## triclinic Ca2 H4 Mg1 O10 P2 (space group P-1), ε_biax = +2% in the (001) plane
MACE-MPA-0 (machine-learned potential) results
volume: 10.5 Å³/atom
observed: unstrained Ca2 H4 Mg1 O10 P2 (P-1): volume 9.77 Å³/atom (diffraction)

## cubic Lu-In compound LuIn3 (space group Pm-3m), ε_biax = -1.2% in the (001) plane
PBE+D3 results
density of states within about 0.2 eV of the Fermi level: 0.412 states/eV per atom
energy relative to the unstrained cell: 1.698 meV/atom
mean in-plane stress, positive in tension: -1.221 GPa

## monoclinic Mg-Mn-Co-Ag compound MgMnCo2Ag2 (space group P21/m)
SevenNet-l3i5 (machine-learned potential) results
lowest optical phonon at the zone centre (negative if imaginary): 59.72 cm⁻¹

## tetragonal TaVC2 (tantalum vanadium carbide) (space group P4/mmm), constrained to the TaNbC2 lattice
GGA-PBEsol results
density of states within about 0.2 eV of the Fermi level: 0.582 states/eV per atom
mean Fermi velocity: 4.658 10⁵ m/s

## orthorhombic Cd1 S1 Se1 Zn1 (space group Pmm2), pressurized to 1 GPa
LDA (VWN) results
mean electron mass: 0.09 m_e

## monoclinic ZnSnO3 (zinc tin oxide) (space group Cm)
GGA-PBEsol results
remark: doubtful
volume: 11.8 Å³/atom

## B20 NiSi (space group P213)
GGA-PBEsol results
density: 6.457 g/cm³
mean distance to the nearest neighbour: 2.342 Å
lattice constant a: 4.469 Å
mean distance from the Ni site to its 13 nearest neighbours: 2.560 Å
observed: NiSi (Pnma): density 5.93 g/cm³

## NiAs-type MoN (space group P63/mmc), +1.5% uniaxial strain parallel to [0001]
GGA-PBE results
remark: doubtful
energy relative to the unstrained cell: 4.254 meV/atom